Calculated properties

revM06 run on Na3Eu3Sb2Bi (space group P-62m) finished: net magnetic moment = 2.33 μB per atom
DFT (r2SCAN) run on Sn6Cd2TeSe7 (space group I4/mmm) finished: density = 6.253 g/cm³, mean distance to the nearest neighbour = 2.950 Å, lattice constant a = 5.981 Å, lattice constant c = 24.02 Å, mean distance from the Cd site to its 6 nearest neighbours = 2.975 Å
hybrid DFT (HSE06) run on Nb2Fe3Sn2 (space group R3m) finished: calculated smallest direct gap = 1.444 eV
PET-OMat-S (machine-learned potential) run on SrAuBi (space group P6_3/mmc) finished: volume = 30.6 Å³ per atom [measured: volume = 28.80 Å³/atom (diffraction)]
DFT (PBEsol) run on Zn4O3S (space group I-42m) finished: lattice constant a = 4.779 Å, lattice constant c = 9.382 Å, density = 5.294 g/cm³, mean distance to the nearest neighbour = 2.023 Å
DFT (PBEsol) run on CaLaAuSSe2 (space group Cmcm) finished: density = 6.564 g/cm³, mean distance to the nearest neighbour = 2.676 Å, lattice constant a = 4.081 Å, lattice constant b = 13.16 Å, lattice constant c = 10.67 Å, mean distance from the Au site to its 4 nearest neighbours = 2.564 Å
PBEsol+SOC run on MoFeIrGe (space group F-43m) (remark: not the ground state) finished: net magnetic moment = 0.57 μB per atom
MS2 run on KVSe2 (space group P6_3/mmc), on the lattice of KNbSe2 finished: calculated band gap = 0.19 eV
HSE06+D3(BJ) run on V2ReS6 (space group Cm) finished: calculated band gap = 0.00 eV
DFT (r2SCAN) run on La3CuZrS7 (space group P6_3) finished: volume = 24.1 Å³ per atom
hybrid DFT (HSE06) run on LaAuO2 (space group Pnnm), +0.5% biaxial strain in the (010) plane finished: mean electron effective mass = 0.38 electron masses
DFT (PBEsol) run on VNi7 (space group P-6m2) finished: elastic constant C33 = 426.0 GPa, elastic constant C44 = 71.11 GPa, Poisson's ratio (Hill average) = 0.329, longitudinal speed of sound in a polycrystal = 6.303 km/s, transverse speed of sound in a polycrystal = 3.183 km/s, elastic Debye temperature = 484.4 K
SevenNet-l3i5+D3(BJ) (machine-learned potential) run on ScSbSe3 (space group P21/m) finished: volume = 25.7 Å³ per atom
DFT (r2SCAN) run on Ni2AgCuSn4 (space group P-3m1) finished: volume = 18.7 Å³ per atom
DFT (r2SCAN) run on Sr2BiI (space group P4/mmm), P2/m order with 67% unlike pairs finished: energy relative to the R-3m order = 59.62 meV/atom
DFT (PBEsol) run on LuHf2NbO8 (space group I-4m2) (remark: doubtful: two programs disagree under PBEsol) finished: mean electron effective mass = 1.11 electron masses